First-principles data

crystal & symmetry & case & observed & functional & remark & result \\
\hline
YCuOS & P4/nmm & - & - & DFT-PBEsol & - & effective mass of electrons 0.32 m_0 \\
Cr4GeC2As & P-6m2 & - & - & DFT-PBEsol & - & a-axis length 2.936 Å; c-axis length 11.65 Å \\
Fe13Ge3 & Pm-3m & Be at the Fe position (Be(Fe)) (site 1 of 4), 1/26 substitution & - & DFT-r2SCAN & - & density of states within about 0.4 eV of the Fermi energy 0.680 states/eV per atom; spin polarisation of the electronic states near the Fermi level -48.44 %; maximum local spin moment 2.892 μB \\
Ge4S2SeTe & R3m & (11-20) surface, 5.9 Å film & - & DFT-r2SCAN & - & valence band maximum below the vacuum level 5.29 eV \\
Zr4N & Cmce & (110) surface, 8.4 Å film & - & DFT (LDA) & - & density of states within about 0.2 eV of the Fermi energy 1.121 states/eV per atom \\
TiVNi2Si4 & I4/mmm & - & - & MACE-MPA-0 (machine-learned potential) & - & G_VRH 64.47 GPa; VRH-averaged elastic modulus E 172.4 GPa; elastic constant C11 304.6 GPa; elastic constant C12 83.45 GPa; elastic constant C13 144.7 GPa; elastic constant C33 235.8 GPa \\
Nb & Im-3m & - & a = 3.307 Å (bcc) & DFT-r2SCAN & - & a-axis length 3.303 Å \\
MgScCrS4 & Imma & neutral Cr-on-Mg antisite, 28-atom cell, from the pure elements & - & DFT-HSE06 & doubtful: it includes the strain energy of another functional's geometry & formation enthalpy 1.67 eV \\
SrCa2Au3 & P4/mmm & (101)-oriented surface, 10.3-Å-thick slab & - & DFT-HSE06 & doubtful: it includes the strain energy of another functional's geometry & surface energy per unit area 0.74 J m-2 \\
Cs2Li2TiO4 & P-1 & - & a = 5.826 Å (powder, Guinier-Simon X-ray diffraction, on the paper's own axes) & DFT-r2SCAN & - & a-axis length 5.796 Å; b-axis lattice constant 5.904 Å; c-axis length 9.384 Å \\
Ti6N2O & P-31m & (10-10)-oriented surface, 4.5-Å-thick slab & - & SevenNet-l3i5 (machine-learned potential) & - & surface energy per unit area 1.76 J m-2 \\
ordered Ca3Si0.5Ge0.5O & Fm-3m & - & - & MACE-MPA-0+D3(BJ) (machine-learned potential) & - & bulk modulus K 63 GPa \\
Cs2CaCl2I2 & I4/mmm & (100)-oriented surface, 8.1-Å-thick slab & - & HSE03 & doubtful: it includes the strain energy of another functional's geometry & surface energy per unit area 0.18 J m-2 \\
TaNb10 & C2/m & - & - & r2SCAN+SOC & - & density of states within about 0.4 eV of the Fermi energy 1.361 states/eV per atom \\
ordered LaHf0.5Zr0.5Pt & Ibam & (001)-oriented surface, 9.3-Å-thick slab & - & HISS & - & theoretical band-gap energy 0.00 eV \\
CaMg4Pd2 & P42/mnm & (001) surface, 8.8 Å film & - & DFT-HSE06 & - & theoretical band-gap energy 0.00 eV \\
MgGeP2 & I-42d & Bi substituting for Mg, 1 in 10 & - & DFT-HSE06 & doubtful: it includes the strain energy of another functional's geometry & substitutional energy 3.48 eV \\
Hf3Pt2NiAl3 & P31m & neutral Pt vacancy (V(Pt)), 27-site supercell & - & HISS & - & density of states within about 0.4 eV of the Fermi energy 0.217 states/eV per atom \\
MgGa12 & Im-3 & - & - & DFT-r2SCAN & - & a-axis length 7.778 Å \\
Ni4AuGa3 & P4/mmm & neutral Ni vacancy (V(Ni)), pure-element reservoirs, 32-atom supercell & - & r2SCAN+rVV10 & - & formation enthalpy 0.43 eV \\
Zn3Al2Se6 & R3 & Sn at the Al position (Sn(Al)) (site 1 of 2), 1/8 substitution & - & DFT-HSE06 & doubtful & theoretical width of the largest electronic gap close to EF 0.958 eV \\
Nb2CrFe3 & R-3m & - & - & DFT-PBEsol & - & density of states within about 0.4 eV of the Fermi energy 1.332 states/eV per atom \\
ZrTi2Fe3 & P4/mmm & - & - & SevenNet-l3i5 (machine-learned potential) & without LO-TO splitting & maximum zone-center phonon frequency (no LO-TO splitting) 281 cm^-1 \\
tetradymite-type Bi2Te2Se & - & Na at the Bi position (Na(Bi)), 1/14 substitution & - & DFT-HSE06 & doubtful: it includes the strain energy of another functional's geometry & substitutional energy 0.40 eV \\